compound, space group, case, method, remark, electron work function [eV], measured
Sn, -, "film, in (110) orientation,, with a thickness of about 10 Å", DFT (PBE), -, 4.2, -
(11-20)-oriented RuCo3Ni2 surface, #156, 7.6 Å thin film, DFT (PBEsol), -, 4.6, -
4H-NbSe2, P-6m2, "sheet, 2 layers", DFT (LDA), -, 5.8, NbSe2 (P63/mmc): work function = 5.9 eV
V2HfTa2C5, Imm2, "(010) surface, 8.8 Å film", DFT (PBEsol), -, 3.9, -
TiSi2, -, "film, in (001) orientation,, approximately 11 Å thick, with Ta on the outermost Ti sites", DFT (PBEsol), -, 4.2, -
(10-10)-oriented NiFe surface, #166, 5.8 Å thin film, DFT (PBE), -, 4.5, -
Ta2NbGe4Si2, C222, "(001) surface, 6.7 Å film", DFT (r2SCAN), -, 4.3, -
LiSbSe2, -, "point defect Cl_Se (6-fold site) in a sheet, 1 in every 16 substituted", DFT (PBE), doubtful, 4.4, -
GeTe3S, #8, "atomically thin sheet, 1L", DFT (LDA), doubtful, 5.2, -
Cu, -, "(110) film, about 9 Å thick, with Au for the outermost Cu", optB88-vdW, -, 5.2, -
(001)-oriented PtSn4 surface, #68, 9.6 Å thin film, DFT (PBEsol), -, 4.4, "PtSn4 (orthorhombic PtSn4, Ccce): work function = 4.7 eV (film, (010) face, photoemission secondary electron cut-off)"
(10-10)-oriented TaW2N3 surface, #189, 17.3 Å thin film, DFT (PBEsol), -, 4.6, -
ZrWC2, -, "film, in (11-20) orientation,, film thickness ~9 Å, plane indexed on the ordered lattice", DFT (r2SCAN), -, 3.8, -
(001)-oriented ThRu2B2 surface, #70, 5.0 Å thin film, DFT (PBEsol), -, 3.3, -
(110)-oriented RhNiAl2 surface, #123, 4.1 Å thin film, optB88-vdW, -, 4.7, -
Re, P63/mmc, "(10-11) surface, 8.7 Å film", DFT (PBE), -, 4.8, "Re (hcp, P63/mmc): work function = 5 eV (photoelectric)"
(0001)-oriented WRh3 surface, #194, 10.8 Å thin film, DFT (PBE), -, 5.0, -
(010)-oriented Pd7Se2 surface, #14, 5.3 Å thin film, DFT (PBEsol), -, 4.8, -
(10-11)-oriented Pt3Pd2 surface, #166, 7.1 Å thin film, DFT (PBEsol), -, 5.4, -
(001)-oriented cubic BaPtAs surface, -, 13.4 Å thin film, BLYP, -, 2.6, -
ZrSnSe4, #10, "atomically thin sheet, 1L", PBE+D3(BJ), -, 5.8, -
(001)-oriented FeSi-type OsSi surface, -, 4.8 Å thin film, LAK, -, 5.0, -
BaCu2As2, -, "film, in (101) orientation,, film thickness ~8 Å, plane indexed on the ordered lattice", DFT (PBEsol), -, 4.4, -
(010)-oriented MnCoP surface, #62, 3.4 Å thin film, DFT (LDA), -, 4.6, -
(0001)-oriented InAl3 surface, #194, 7.7 Å thin film, DFT (PBE), -, 3.9, -
(111)-oriented VZn3 surface, #221, 6.5 Å thin film, AM05, -, 3.7, -
Cr2AsSb, Pmn21, "(100) surface, 5.5 Å film", DFT (LDA), -, 4.5, -
TiSi, Cmmm, "(010) surface, 8.2 Å film", r2SCAN+rVV10, -, 3.6, -
(010)-oriented PtNiGeSi surface, #11, 5.3 Å thin film, DFT (LDA), doubtful: the cell's symmetry or starting geometry may have kept it from a lower structure, 4.9, -
1T-PtSe2, P-3m1, "sheet, 3 layers", DFT (LDA), doubtful, 4.9, -
(001)-oriented rock salt InAs surface, -, 16.9 Å thin film, PW91, -, 4.6, "InAs (zincblende, F-43m): work function = 4.55 eV"
(110)-oriented CoNi3B2 surface, #42, 7.3 Å thin film, DFT (LDA), -, 4.9, -